DFT results

formula  symmetry  experiment  functional  result
intermetallic Mg₂ZrCu  I4/mmm  -  PET-OMat-S (machine-learned potential)  formation energy -0.07 eV/atom
Pd3Pt2Ni3  R3m  -  PBEsol+DMFT  largest lasting moment of a d shell in the paramagnet 0.600 μB; largest instantaneous moment of a d shell 1.066 μB; mass enhancement of the quasiparticles 2.027
cubic TiS2  Fd-3m  TiS2 (C2/m): volume 39.12 Å³/atom (diffraction)  SG4  volume 18.4 Å³/atom
Ag2HgSiSTe3  Cm  -  r2SCAN  bulk modulus 32 GPa